* GeS₂Sc₂Te₂ (Imm2, No. 44), -0.75% strain applied along the [010] axis: PBEsol total energy per atom referenced to zero strain 0.647 meV atom⁻¹, σ (uniaxial, tension positive) -1.174 GPa
* As₂B₂NSb (Imm2, No. 44): vdW-DF2 (remark: doubtful: it includes the strain energy of another functional's geometry) ΔEf 0.3 eV atom⁻¹
* AlC₃Cr₂Ti₂ MAX phase: MACE-MPA-0 (machine-learned potential) bulk elastic modulus 219 GPa
* Se₄Te₂VW₂ (P3m1, No. 156), biaxially strained by -3% in the (0001) plane, cell otherwise fixed: rVV10 mean density of states in a window of roughly ±0.2 eV centred on EF 0.300 states/eV per atom, spin polarisation of the electronic states near the Fermi level -25.15 %, largest local magnetic moment (spin contribution) 0.706 μB, average in-plane stress (σxx + σyy)/2 (tensile > 0) -4.969 GPa
* AuMn₃N (P4̄m2, No. 115), biaxial ε∥ = +1.5%, (110) plane: r2SCAN mean density of states in a window of roughly ±0.4 eV centred on EF 0.409 states/eV per atom, largest local magnetic moment (spin contribution) 3.843 μB, total energy per atom referenced to zero strain 4.221 meV atom⁻¹, average in-plane stress (σxx + σyy)/2 (tensile > 0) 3.480 GPa
* GaY₄Zn₃ (R3̄m, No. 166): PET-OMat-S (machine-learned potential) minimum optical phonon frequency ω_min at the Γ point (imaginary modes negative) 80.21 cm-1
* SeTe₂Ti₃ (R32, No. 155): PBEsol ΔEf -0.8 eV atom⁻¹
* NaInTe (Cmcm): r2SCAN D_calc 4.596 g/cm³, mean NN distance 2.985 Å, cell length a 4.226 Å, lattice parameter b 17.78 Å, unit-cell parameter c 5.104 Å, mean bond length between the Na site and its 8 nearest neighbours 3.412 Å
* Mo₄NiPt₂Ru (Amm2, No. 38): r2SCAN D_calc 13.29 g/cm³, mean NN distance 2.717 Å, cell length a 4.462 Å, lattice parameter b 5.461 Å, unit-cell parameter c 9.572 Å, mean bond length between the Ru site and its 12 nearest neighbours 2.743 Å
* ZnGaSnBi3 (Imm2), +6.75% shear strain between [001] and [100]: r2SCAN mean density of states in a window of roughly ±0.2 eV centred on EF 0.119 states/eV per atom, total energy per atom referenced to zero strain 12.14 meV atom⁻¹, shear stress 1.699 GPa
* KCO₂H (Cmcm, No. 63), biaxial ε∥ = +1%, (100) plane: r²SCANh theoretical bandgap energy 5.8 eV
* BiGe6As (R3m): PBEsol D_calc 7.188 g/cm³, mean NN distance 2.714 Å, cell length a 7.674 Å, unit-cell parameter c 9.779 Å, mean bond length between the Ge site and its 6 nearest neighbours 2.801 Å
* La3Pd4Pb4 (Immm): PET-OMAD-S (machine-learned potential) (remark: doubtful: it relaxed to a cell whose proportions differ from the given one's by over 8%; without LO-TO splitting) highest optical phonon frequency at Γ 164 cm-1
* Pt₄SSe₉Ti (P3m1, No. 156): r²SCAN+rVV10 theoretical bandgap energy 0.0 eV
* BaBiNaO₆Ti (F4̄3m, No. 216), same cell size and shape as NaSrTiBiO₆: optB88-vdW theoretical minimum direct band gap 1.030 eV
* wurtzite BrLi, P = 4.5 GPa: optB88-vdW volume per atom 22 A^3/atom [measured: BrLi (Fm-3m) at ambient pressure: volume 20.81 Å³/atom (diffraction)]
* Mn₃TaZr₂ (P4/mmm, No. 123): r2SCAN spin polarisation of the electronic states near the Fermi level -35.30 %
* Cr₂Ta₃ (I4/mmm, No. 139), biaxial ε∥ = +2.4%, (001) plane: PBEsol volume per atom 15 A^3/atom
* As₄Ga₇N₃ (R3m, No. 160): r2SCAN volume per atom 18 A^3/atom
* Hg₃MgSe₂Te₂ (P3m1, No. 156): PBEsol volume per atom 31 A^3/atom
* FeKO₃ (Pm3̄m, No. 221): HSE06 minimum optical phonon frequency ω_min at the Γ point (imaginary modes negative) 92.30 cm-1
* MoNbPt₆ (P4/mmm, No. 123), biaxially strained by -1.5% in the (001) plane, cell otherwise fixed: LDA (VWN) theoretical bandgap energy 0.0 eV
* Hf₄S₃Se₇Sn (P3m1, No. 156): HSE06+D3 theoretical minimum direct band gap 1.966 eV
* Pd₄RuTa (F4̄3m, No. 216), same cell size and shape as TaRuNi₄: MS-B86bl mean density of states in a window of roughly ±0.2 eV centred on EF 0.762 states/eV per atom